Computed values

[r2SCAN+rVV10] ErUPt6 in P4/mmm, no. 123: formation energy from the elements = -1.03 eV/atom
[DFT-r2SCAN] AgInTeS in I212121, (110) surface: specific surface energy = 0.32 J m-2
[HSE06+D3] GaTe (gallium(II) telluride) in R-3m, no. 166: cell volume per atom = 28.8 Å3/atom [lab value: GaTe (C2/m): volume 29.94 Å³/atom (diffraction)]
[r2SCAN+rVV10] HoNiIn5 in P4/mmm, (001) surface, no spin: workfunction = 4.24 eV
[DFT-r2SCAN] BaLaBi in I4/mmm, no. 139, (001) surface plane: workfunction = 1.78 eV
[r2SCAN+U] Mn5VO8 in C2/m: cell volume per atom = 11.6 Å3/atom
[DFT-r2SCAN] BaGe5 in Imma, no. 74, (001) surface plane: specific surface energy = 0.44 J m-2
[evGW0 from r2SCAN] Sc2Ge2O7 in Fd-3m: E_g^dir (evGW₀) = 7.06 eV